crystal & symmetry & method & K$_0$ [GPa] & measured \\
\hline
titanium tantalum oxide (TiTaO$_4$) & I4$_1$md, tetragonal & r2SCAN+U & 225 & - \\
Hf3MnRuAlO & F-43m & r2SCAN & 163 & - \\
potassium niobium oxide (K$_2$Nb$_4$O$_{11}$) & P$\bar{1}$, triclinic & r2SCAN & 169 & - \\
radium silver antimonide (RaAgSb) & P6$_3$/mmc, hexagonal & r2SCAN+rVV10 & 44 & - \\
cobalt boride (Co$_3$B) & I$\bar{4}$, tetragonal & r2SCAN & 251 & - \\
barium vanadium oxide (BaVO$_3$) & P6$_3$/mmc, hexagonal & r2SCAN & 150 & - \\
cobalt nickel platinum hydride (Co$_4$Ni$_7$PtH) & P4/mmm, tetragonal & r2SCAN & 221 & - \\
SbO$_2$ & P$\bar{1}$, triclinic & r2SCAN & 61 & SbO2 (C2/c): bulk modulus 105 GPa (powder, 296 K, synchrotron XRD in a diamond anvil cell) \\
Sc2Te3 & Fddd & r2SCAN & 39 & - \\
rhenium nitride (ReN$_2$) & C2/m, monoclinic & r2SCAN & 395 & - \\
vanadium oxide (V$_2$O$_3$) & Fddd, orthorhombic & r2SCAN & 147 & V2O3 (R-3c): bulk modulus 197 GPa (powder, synchrotron X-ray diffraction in helium to 18.9 GPa) \\
strontium calcium lead oxide (Sr$_2$CaPbO) & P4/mmm, tetragonal & r2SCAN & 50 & - \\
manganese platinum boride (MnPt$_2$B) & R3m, rhombohedral & r2SCAN & 188 & - \\
Ba$_4$As$_2$Te & P$\bar{4}$, tetragonal & r2SCAN+rVV10 & 33 & - \\
bismuth ruthenium oxide (BiRuO$_4$) & P2/c, monoclinic & r2SCAN & 138 & - \\
K2TeSe3 & P21/c & r2SCAN+rVV10 & 16 & - \\